Mg3BeSTe3 (No. 160) / PBEsol / wavenumber of the lowest-lying optical phonon at the Brillouin zone centre (negative if imaginary): 56.57 cm-1 / mean electronic dielectric constant ε∞: 5.911 / directionally averaged long-wavelength refractive index: 2.431 / birefringence n∥ − n⊥ relative to the optic axis: -0.021
SnCdS2 (P4/mmm) / LDA (VWN) / electronic density of states near the Fermi level (within about 0.2 eV): 0.191 states/eV per atom / average electron speed at the Fermi level: 6.946 10⁵ m/s
Bi2N (No. 141) / BEEF-vdW / V/N: 22.4 Å3/atom
KTlSSe (No. 24) / HISS+SOC / calculated lowest direct bandgap: 1.862 eV
HfTa3Rh4 (No. 8), biaxial ε∥ = +0.8%, (001) plane / PBEsol / wavenumber of the lowest-lying optical phonon at the Brillouin zone centre (negative if imaginary): 70.60 cm-1
Ti3Mo2 (No. 166), biaxial ε∥ = -1%, (0001) plane / EAM (force field) / wavenumber of the lowest-lying optical phonon at the Brillouin zone centre (negative if imaginary): 172.6 cm-1
Al3PAs2 (No. 156) / r2SCAN / calculated energy band gap: 1.93 eV
Li2GaBS4 (No. 82) / PBEsol / Debye temperature ΘD from the average sound velocity: 410.5 K
Co2Al2GaSi (No. 74) / r2SCAN (remark: without LO-TO splitting) / ω_max(Γ): 398 cm-1
BaMoAsO6 (No. 149) / r2SCAN / wavenumber of the lowest-lying optical phonon at the Brillouin zone centre (negative if imaginary): 89.42 cm-1
YPt3Ge (P4mm) / r2SCAN / E_form: -0.99 eV per atom
SnO2 (Pbca) / r2SCAN+SOC / V/N: 12.6 Å3/atom; vs measured: SnO2 (P42/mnm): volume 11.92 Å³/atom (diffraction)